| compound | symmetry | case | experimental value | functional | remark | result |
|---|---|---|---|---|---|---|
| As2 O9 Pb1 Ta2 | I4/mmm | - | - | mBJ | - | calculated smallest direct gap 2.916 eV |
| Ba1 Ca1 O1 S1 | Cmcm | - | - | HSE06@PBE | - | calculated band gap 3.23 eV |
| FeSeS | Pmn21 | +2.4% biaxial strain in the (100) plane | - | DFT-PBEsol | without LO-TO splitting | highest zone-center phonon frequency 380 cm⁻¹ |
| magnesium lanthanum titanium oxide MgLa2TiO6 | P4/mmm | - | - | DFT-PBEsol | - | hole mass (harmonic mean over directions) 0.940 m_e |
| marcasite-type ruthenium diphosphide | - | - | volume = 14.42 Å³/atom (diffraction) | DFT-PBE | - | volume 14.7 Å³ per atom |
| TaNbN2 | P-6m2 | +5.4% shear strain between [1-100] and [0001] | - | DFT-r2SCAN | - | density of states within about 0.2 eV of the Fermi level 0.175 states/eV per atom; mean Fermi velocity 4.621 10⁵ m/s |
| S2 Sc2 Se2 Zn1 | Cmm2 | lattice fixed to that of ZnAl2S2Se2 | - | DFT (LDA) | - | mean distance to the nearest neighbour 2.329 Å; mean distance from the Sc site to its 4 nearest neighbours 2.425 Å |
| C1 Hf1 N2 Zr2 | P-3m1 | - | - | MACE-MPA-0 (machine-learned potential) | - | volume 12.3 Å³ per atom |